Simulation summary

Q: What does HSE give for a 2D form of alpha-MgCl2 (R-3m, no. 166) (3 layers)?
A: The ionization potential (IP) is 9.07 eV.

Q: What does PBE+D3(BJ) give for a (010)-oriented surface of CaF2 (Pnma, no. 62) (5.5 Å film)?
A: The ionization potential (IP) is 8.52 eV.
Experimentally, CaF2 (Fm-3m) has an ionisation energy of 11.96 eV (printed as work function, Fermi energy plus half the gap).

Task: estimate the GGA-PBEsol result for a (11-20)-oriented surface of ordered Mg0.5Zn0.5O (R3m, no. 160) (4.8 Å film).
Answer: ionization potential (IP) 5.56 eV

Task: estimate the HSE06@PBE result for a (11-20)-oriented surface of GaAl2PAs2 (P3m1, no. 156) (4.0 Å film).
Answer: ionization potential (IP) 6.04 eV

Task: estimate the PBE0@PBE result for a sheet of Ge2TeSe (Pmc21) (1 layer).
Answer: ionization potential (IP) 4.81 eV

Q: What does optB88-vdW give for the (110) surface of Ba2Te3 (I41md) (9.4 Å film)?
A: The ionization potential (IP) is 4.62 eV.

Q: What does r²SCAN give for a (11-20)-oriented surface of InAl2N2P (P3m1, no. 156) (5.2 Å film)?
A: The ionization potential (IP) is 5.24 eV.

Task: estimate the GGA-PBE result for a (100)-oriented surface of InGaTe5 (I-4, no. 82) (11.9 Å film).
Answer: ionization potential (IP) 4.81 eV

Task: estimate the GGA-PBE result for the (10-10) surface of wurtzite ZnO (P63mc) (5.7 Å film).
Answer: ionization potential (IP) 5.81 eV
As measured, it has an ionisation energy of 8 eV ((10-10) face).

Q: What does HSE06@PBE give for a (110)-oriented surface of Cs2RbI3 (I4/mmm, no. 139) (11.3 Å film)?
A: The ionization potential (IP) is 6.14 eV.

Task: estimate the GGA-PBE result for a (010) slab of ordered Sc0.5In0.5N (about 9 Å thick, with Y for the outermost Sc).
Answer: ionization potential (IP) 3.43 eV

Q: What does HSE06@PBE give for a (11-20)-oriented surface of ordered Mg0.5Zn0.5Se (R3m, no. 160) (16.6 Å film)?
A: The ionization potential (IP) is 6.57 eV.